When 4H-SiC with aluminum doping of 10^20.4 cm⁻³ for a growth temperature of 2200 °C and an anion share of 1 is calculated with HSE06 with charged-cell correction, the acceptor level is 0.213 eV.
When TaTl$_{3}$S$_{4}$ in I$\bar{4}$3m, #217 is calculated with r2SCAN+rVV10, the density is 6.84 g/cm³, the energy above competing phases is -34 meV/atom and the cohesive energy is 4.25 eV/atom.
We ran DFT (PBEsol) on zinc-blende HgSe in F-43m (compare: structure) and found that its volume in PBEsol is 28.83 Å³ per atom and its formation energy in PBEsol is -0.206 eV per atom. Experimentally, it has a volume of 28.07 Å³/atom (diffraction) and a formation enthalpy of -46 kJ/mol (298 K, thermochemical tables).
When 30-nm-thick Ca-doped Ga$_{19}$In$_{17}$N$_{36}$ is calculated with HSE06 multiphonon and radiative capture coefficients in Shockley-Read-Hall statistics, the log10 of the SRH lifetime is -6.00 s.